{"formula": "rock-salt ITl", "xc": "PET-MAD-S 1.6 (machine-learned potential)", "shear modulus (Hill average) [GPa]": 5.02, "Young's modulus (Hill average) [GPa]": 13.59, "elastic constant C11 [GPa]": 38.38, "elastic constant C12 [GPa]": 3.88, "elastic constant C44 [GPa]": 1.44}
{"formula": "ferroelectric LiTaO3", "sg": "R3c", "xc": "DFT-LDA", "formation energy [eV/atom]": -3.04, "lab value": "formation enthalpy = -1416 kJ/mol (rhombohedral, powder, 298 K, oxide melt solution calorimetry with thermochemical cycle)"}
{"formula": "Fe3Na3O8Pd", "sg": "R-3m, no. 166", "xc": "PET-OMat-S (machine-learned potential)", "remark": "not the ground state; without LO-TO splitting", "highest zone-center phonon frequency [cm-1]": 527}
{"formula": "AlSb", "sg": "Immm", "xc": "DFT (PBEsol)", "volume [Å³/atom]": 22.4, "lab value": "AlSb (F-43m): volume = 28.86 Å³/atom (diffraction)"}
{"formula": "ordered ZnS0.5Se0.5", "sg": "P3m1, no. 156", "xc": "PW91", "mean electron effective mass [m_e]": 0.14}
{"formula": "B7InN8", "sg": "Amm2, no. 38", "xc": "DFT-LDA", "remark": "doubtful", "hole mass (harmonic mean over directions) [m_e]": 1.077}
{"formula": "In2O3", "sg": "P-3m1, no. 164", "case": "on the lattice of Gd2O3", "xc": "DFT-LDA", "remark": "doubtful", "density of states within about 0.2 eV of the Fermi level [states/eV per atom]": 0.029}
{"formula": "Cl3Li2", "sg": "R-3c, no. 167", "xc": "AM05", "density of states within about 0.2 eV of the Fermi level [states/eV per atom]": 1.111}
{"formula": "Au2O4S", "case": "free-standing 2D crystal", "xc": "DFT (PBE)", "ionization energy [eV]": 5.93}
{"formula": "bcc In", "case": "+2% uniaxial strain along [111]", "xc": "BLYP", "density of states within about 0.2 eV of the Fermi level [states/eV per atom]": 0.530, "mean Fermi velocity [10⁵ m/s]": 12.10, "energy relative to the unstrained cell [meV/atom]": -0.940, "uniaxial stress, positive in tension [GPa]": -0.145}
{"formula": "O3PbTi", "sg": "R3m, no. 160", "xc": "HSE06 hybrid DFT", "computed smallest direct gap [eV]": 3.403}
{"formula": "Ba2MnFeO6", "sg": "P4/mmm", "xc": "AM05+U", "net magnetic moment [μB/atom]": 0.73}
{"formula": "ScPb2SbO6", "sg": "P4/mmm", "xc": "DFT (PBE)", "computed smallest direct gap [eV]": 2.198}
{"formula": "HfTaAlC", "sg": "P-3m1", "xc": "PET-OMat-S (machine-learned potential)", "remark": "without LO-TO splitting", "highest zone-center phonon frequency [cm-1]": 640}
{"formula": "Al2InN4Sc", "sg": "P2/m, no. 10", "xc": "HSE06 hybrid DFT", "computed band gap [eV]": 3.10}
{"formula": "Bi2Fe2K2O7", "sg": "P-3m1, no. 164", "xc": "PBE+U", "lattice constant a [Å]": 6.034, "lattice constant c [Å]": 8.446}
{"formula": "HfO8Sn3", "sg": "Pmmm, no. 47", "case": "+1.5% shear strain between [100] and [001]", "xc": "HSE06@PBE", "computed smallest direct gap [eV]": 3.044}
{"formula": "ordered Zr0.25Ti0.75S2", "sg": "C222, no. 21", "xc": "SevenNet-l3i5 (machine-learned potential)", "remark": "without LO-TO splitting", "highest zone-center phonon frequency [cm-1]": 419}
{"formula": "Ga2InN3", "sg": "Cm, no. 8", "case": "+3% biaxial strain in the (001) plane", "xc": "GFN1-xTB (tight binding)", "energy relative to the unstrained cell [meV/atom]": 13.56, "mean in-plane stress, positive in tension [GPa]": 4.842}
{"formula": "ordered WS1.2Se0.8", "sg": "Cm, no. 8", "case": "-1.6% biaxial strain in the (001) plane", "xc": "r²SCAN+D3(BJ)", "volume [Å³/atom]": 18.6}
{"formula": "CGe2NbSi2", "sg": "Imm2, no. 44", "xc": "PET-OMat-S (machine-learned potential)", "formation energy [eV/atom]": 0.27}
{"formula": "TaSi2C3", "sg": "Cm", "xc": "DFT (PBEsol)", "mean distance from the Ta site to its first shell of neighbours [Å]": 2.226}
{"formula": "Ti2C", "sg": "R-3m", "case": "-0.5% biaxial strain in the (10-10) plane", "xc": "DFT (PBEsol)", "volume [Å³/atom]": 12.7}
{"formula": "BaHfO6SrTi", "sg": "Pmmm, no. 47", "xc": "WC", "hole mass (harmonic mean over directions) [m_e]": 1.233}
{"formula": "AuClInN", "sg": "R3m, no. 160", "xc": "PET-OMat-S (machine-learned potential)", "remark": "doubtful: it includes the strain energy of another functional's geometry", "formation energy [eV/atom]": 0.24}
{"formula": "O6RuSnSr2", "sg": "I4/m, no. 87", "xc": "SCAN", "remark": "doubtful: the run may have ended in a false, metastable or unconverged electronic or spin state", "net magnetic moment [μB/atom]": 0.05}
{"formula": "C2HfTa", "sg": "Cm, no. 8", "case": "-3% biaxial strain in the (001) plane", "xc": "DFT (PBE)", "density of states within about 0.4 eV of the Fermi level [states/eV per atom]": 0.252, "energy relative to the unstrained cell [meV/atom]": 46.68, "mean in-plane stress, positive in tension [GPa]": -22.16}
{"formula": "Mn3Pt", "sg": "Pm-3m, no. 221", "xc": "DFT (PBEsol)", "remark": "not the ground state", "volume [Å³/atom]": 11.6}
{"formula": "Al2CaO6Zr", "sg": "P4/mmm, no. 123", "case": "on the lattice of SrAl2ZrO6", "xc": "DFT (PBE)", "mean electron effective mass [m_e]": 0.63}
{"formula": "rutile-type F2Ni", "case": "+1.6% biaxial strain in the (001) plane", "xc": "r2SCAN meta-GGA", "largest spin moment on one atom [μB]": 1.741, "energy relative to the unstrained cell [meV/atom]": 2.745, "mean in-plane stress, positive in tension [GPa]": 2.846, "lab value": "unstrained F2Ni (rutile, P42/mnm): ordered moment = 2 μB (for Ni)"}
{"formula": "Ag3Ni", "sg": "P4/mmm, no. 123", "xc": "DFT (PBEsol)", "remark": "doubtful", "density of states within about 0.2 eV of the Fermi level [states/eV per atom]": 0.554}
{"formula": "AlBiO3", "sg": "R3m, no. 160", "xc": "r2SCAN meta-GGA", "formation energy [eV/atom]": -2.31}